Computed values

As measured, unstrained HfGeO4 (I41/a) has a volume of 10.34 Å³/atom (diffraction).
Task: estimate the WC result for HfGeO$_{4}$ (hafnium germanate) (space group Cmmm, #65) (+1% (001) biaxial strain).
Answer: cell volume per atom 11.3 Å3/atom

Q: What does SevenNet-l3i5 (machine-learned potential) give for CuS3SnY (space group No. 11)?
A: The cell volume per atom is 22.0 Å3/atom.

Q: What does N12 give for ordered Sc$_{0.25}$Ga$_{0.5}$Al$_{0.25}$N (space group Pmm2, #25) (uniaxial strain ∥ [100]: +1%)?
A: The cell volume per atom is 11.6 Å3/atom.

Q: What does HSE give for the calcium copper platinum silicide CaCuPtSi$_{2}$ (space group I-4m2, #119)?
A: The cell volume per atom is 16.9 Å3/atom.

Task: estimate the GGA-PBEsol result for Sr$_{6}$SnPbNF (space group F-43m, #216).
Answer: cell volume per atom 27.7 Å3/atom

Task: estimate the SevenNet-l3i5 (machine-learned potential) result for the calcium palladium arsenide Ca$_{2}$Pd$_{3}$As (space group R-3m, #166).
Answer: cell volume per atom 19.3 Å3/atom

Task: estimate the r2SCAN-L result for HfTaCSb (space group P-6m2, #187).
Answer: cell volume per atom 16.6 Å3/atom

Q: What does PET-OMAD-S (machine-learned potential) give for Ag$_{2}$CdGeS$_{2}$Se$_{2}$ (space group Fmm2, #42)?
A: The cell volume per atom is 23.9 Å3/atom.

Task: estimate the rev-vdW-DF2 result for Zn4As2IBr (space group I-4).
Answer: cell volume per atom 26.6 Å3/atom

Task: estimate the GFN1-xTB (tight binding) result for the lead tin selenide Pb$_{4}$SnSe$_{5}$ (space group C2/m, #12).
Answer: cell volume per atom 25.2 Å3/atom

Q: What does GGA-PBEsol give for ordered Ba$_{0.5}$Ca$_{0.5}$SbN (space group P-4m2, #115)?
A: The cell volume per atom is 21.3 Å3/atom.

As measured, unstrained HfO2 (P21/c) has a volume of 11.53 Å³/atom (diffraction).
Q: What does GGA-PBEsol give for monoclinic hafnium oxide (space group P2$_{1}$/c, #14) (uniaxial strain ∥ [001]: +2%)?
A: The cell volume per atom is 11.4 Å3/atom.

As measured, NaBF4 (Cmcm) has a volume of 12.11 Å³/atom (diffraction).
Task: estimate the GGA-PBEsol result for ferruccite (NaBF4) (space group Cmcm).
Answer: cell volume per atom 12.2 Å3/atom

Task: estimate the SCAN+rVV10 result for ordered Ga$_{1.5}$Al$_{0.5}$AsBi (space group Pmm2, #25).
Answer: cell volume per atom 26.8 Å3/atom

Task: estimate the LDA result for ordered MgSe$_{0.5}$Te$_{0.5}$ (space group R-3m, #166).
Answer: cell volume per atom 22.3 Å3/atom

Task: estimate the rVV10 result for Sc$_{2}$GeTe$_{4}$ (space group R-3m, #166).
Answer: cell volume per atom 31.5 Å3/atom